Calculated properties

[DFT-PBEsol] (110)-oriented orthorhombic CoNiAl₂ surface (Pmm2, no. 25), d_slab = 8.7 Å (remark: doubtful: it includes the strain energy of another functional's geometry): surface energy = 1.56 J/m^2
[PET-OMat-S (machine-learned potential)] (112̄0)-oriented rhombohedral CdHgSSe surface (R3m, no. 160), d_slab = 6.4 Å: surface energy = 0.24 J/m^2
[DFT-r2SCAN] A-type Y₂O₃ (P3̄m1, no. 164): volume per atom = 13.5 Å³/atom; vs experimental value: Y2O3 (Ia-3): volume 14.87 Å³/atom (diffraction)
[MACE-MPA-0 (machine-learned potential)] trigonal Ga₂AlAs₃ (P3m1, no. 156), tellurium on the arsenic site (next to 3 Al and 1 Ga), sublattice concentration 1/12: substitutional energy = 0.32 eV